First-principles data

Compound & Symmetry & System & lab value & Method & Remark & Highest Γ-point phonon frequency [1/cm] \\
\hline
La3In2Ga & #164 & +1.5% [11-20] uniaxial strain & - & DFT-PBEsol & without LO-TO splitting & 145 \\
TaWAu8 & #65 & - & - & DFT-PBEsol & without LO-TO splitting & 172 \\
Cs2K2OCl2 & #139 & - & - & DFT-PBEsol & without LO-TO splitting & 272 \\
RbKSb2S4 & #5 & - & - & PET-OMat-S+D3(BJ) (machine-learned potential) & without LO-TO splitting & 326 \\
SnTiO3 & P21/m & -1.2% biaxial strain in the (010) plane & unstrained SnTiO3 (R-3): highest zone-centre phonon = 706 cm⁻¹ (powder, 300 K, Raman) & r2SCAN+rVV10 & without LO-TO splitting & 794 \\
double perovskite NaLa2TaO6 & - & - & - & DFT-r2SCAN & without LO-TO splitting & 737 \\
LaYTa2O8 & #3 & - & - & DFT-PBEsol & without LO-TO splitting & 790 \\
RaAuSeF & #129 & keeping the RaAuSF lattice & - & DFT-PBEsol & without LO-TO splitting & 270 \\